EuNbO4 (C2/c): theory against experiment

Band gap: calculated: r2SCAN 0.58 eV; HSE06 3.32 eV | measured: 4.73 eV (optical gap, from a fit that allows for excitons, at an unstated temperature, by diffuse reflectance, on a powder)